First-principles data

| crystal | space group | functional | remark | result | measured |
|---|---|---|---|---|---|
| hexagonal Mg6CdIn | P-6m2, No. 187 | phonons alone in r2SCAN, at 300 K | - | electron MFP at 300 K from r²SCAN 16.6 nm | - |
| orthorhombic Li4ScTaO6 | Immm, No. 71 | at 0 K, the Pockels tensor | - | maximum clamped Pockels coefficient r^S 0.00 pm/V; maximum ratio of clamped n³r to the dielectric constant in the field direction 0.00 pm/V; maximum clamped electro-optic figure of merit n³r 0.0 pm/V | - |
| monoclinic RhReAs2Te2 | P2_1, No. 4 | r2SCAN, of the electrons alone, at long wavelengths | - | linear birefringence 0.564; refr. index 4.750 | - |
| hexagonal ScAuGe | P6_3mc, No. 186 | PBEsol | - | average volume per atom 18 Å3/atom | volume = 18.34 Å³/atom (diffraction) |
| trirutile Al2TeO6 | - | r2SCAN, of the electrons alone | - | refr. index 1.882; linear birefringence 0.070 | - |
| orthorhombic Li2AlF5 | Immm, No. 71 | PBEsol | - | formation energy -3.3 eV atom⁻¹ | - |
| Cs2PtC2 | P-3m1 | r2SCAN+rVV10 | - | average volume per atom 28 Å3/atom | volume = 28.71 Å³/atom (diffraction) |
| hexagonal molybdenum diselenide | P6_3/mmc, No. 194 | HSE06+D3 | - | calculated Eg (direct) 2.01 eV; calculated electronic band gap Eg with SOC included 1.11 eV; density ρ 7.47 g/cm³; energy above the convex hull of competing phases -248 meV atom⁻¹ | smallest direct gap = 1.47 eV (single crystal, optical absorption), band gap = 1.1 eV (indirect), density = 6.98 g/cm³ (2H) |
| LuNiZn4 | P-6m2 | r2SCAN | - | highest Γ-point phonon frequency without LO–TO splitting 288 cm-1; wavenumber of the softest optical phonon 69 cm-1; lutetium vibration frequency with the remaining atoms frozen 92 cm-1 | - |
| Cs3Sc2Cl9 | R-3c | HSE06 | - | calculated band gap 5.4 eV | - |
| monoclinic NaPb2Sn2 | C2/m, No. 12 | r2SCAN+rVV10 | - | density ρ 7.84 g/cm³; E_coh 2.91 eV atom⁻¹; electronic DOS g(EF) 0.315 per eV per atom | - |
| orthorhombic YRuB2 | Pnma, No. 62 | r2SCAN | - | vF 1.77 10⁵ m/s | - |
| hexagonal Nb2FeC | P6_3/mmc, No. 194 | r2SCAN | - | degree of current spin polarization (negative when minority-spin dominated) 24 %; min. plasma freq. over all directions 3.07 eV; largest plasma energy ħω_p along any direction 3.63 eV; resistivity–mean free path product 15.2 10⁻¹⁶ Ω m²; best-axis resistivity scaling figure of merit ρ0 × λ 13.7 10⁻¹⁶ Ω m²; resistivity–mean free path product along the least favorable axis 19.5 10⁻¹⁶ Ω m² | - |
| orthorhombic CsBTeS | Immm, No. 71 | r2SCAN+rVV10 | - | net magnetic moment μ 0.0 μ_B/atom | - |
| orthorhombic SiH | Pnma, No. 62 | r2SCAN+D4 | or more | highest hole effective mass in any crystal direction 50 mₑ | - |
| tetragonal Ca4Cd3 | I4/mmm, No. 139 | r2SCAN | - | average volume per atom 30 Å3/atom | - |